Computed values

According to GGA-PBEsol, BaMg2P2 (P-3m1, No. 164) has a computed smallest direct gap of 1.669 eV.
At the GGA-PBEsol level, rhombohedral barium titanate (R3m, No. 160) (-1.5% uniaxial strain along [0001]) (remark: doubtful) shows an electron effective mass of 0.83 m_e. When unstrained BaTiO3 (phase not stated) is measured, the electron mass is 10 m_e (smallest effective mass, slightly oxygen-deficient).
According to rev-vdW-DF2, B2 ScPt (Pm-3m) has a volume of 17.7 Å³/atom. As measured, ScPt (Pm-3m) has a volume of 17.45 Å³/atom (diffraction).
At the PET-OMAD-S (machine-learned potential) level, PbGe3O8 (Immm, No. 71) shows a bulk modulus of 190 GPa.
At the r²SCAN level, HfTi2C3 (I4/mmm, No. 139) shows a density of states within about 0.2 eV of the Fermi level of 0.125 states/eV per atom, a shear modulus (Hill average) of 187.5 GPa, a Young's modulus (Hill average) of 449.8 GPa, an elastic constant C11 of 500.1 GPa, an elastic constant C12 of 128.6 GPa and an elastic constant C13 of 116.2 GPa.
At the PET-OMAD-S (machine-learned potential) level, BaAuAs (P63/mmc, No. 194) shows a shear modulus (Hill average) of 31.08 GPa, a Young's modulus (Hill average) of 78.83 GPa, an elastic constant C11 of 120.5 GPa, an elastic constant C12 of 43.30 GPa, an elastic constant C13 of 33.87 GPa and an elastic constant C33 of 69.40 GPa.
According to LAK, B20 PtAl (P213, No. 198) has a computed band gap of 0.00 eV. In the lab, it shows a band gap of 0 eV (cubic chiral B20 (FeSi type), metallic, no gap).
According to GGA-PBEsol, body-centered cubic rubidium (+2.4% biaxial strain in the (111) plane) has a density of states within about 0.2 eV of the Fermi level of 0.892 states/eV per atom, a mean Fermi velocity of 7.362 10⁵ m/s, a Drude plasma energy (mean over directions) of 3.759 eV, a Drude plasma energy (in the basal plane) of 3.759 eV, a Drude plasma energy (along c) of 3.760 eV and a resistivity times mean free path, ρλ (mean over directions) of 25.41 10⁻¹⁶ Ω m². In the lab, unstrained Rb (Im-3m) shows a plasma energy of 3.65 eV (from optical plasma edge, core polarisation neglected).
At the GGA-PBEsol level, MgZnSe2 (P3m1, No. 156) (-1.5% biaxial strain in the (0001) plane) shows a bulk modulus of 60 GPa.
At the GGA-PBE level, O3-lithium cobalt oxide shows a hole mass (harmonic mean over directions) of 3.955 m_e.
At the GGA-PBE level, MoP (P-6m2) (-1.5% uniaxial strain along [11-20], other dimensions held) shows a density of states within about 0.2 eV of the Fermi level of 0.390 states/eV per atom, a mean Fermi velocity of 6.211 10⁵ m/s, a Drude plasma energy (mean over directions) of 5.476 eV, a resistivity times mean free path, ρλ (mean over directions) of 11.21 10⁻¹⁶ Ω m², an energy relative to the unstrained cell of 3.584 meV/atom and a uniaxial stress, positive in tension of -5.337 GPa.
At the GGA-PBE level, Sr2N (strontium subnitride) (R-3m, No. 166) shows a volume of 29.8 Å³/atom.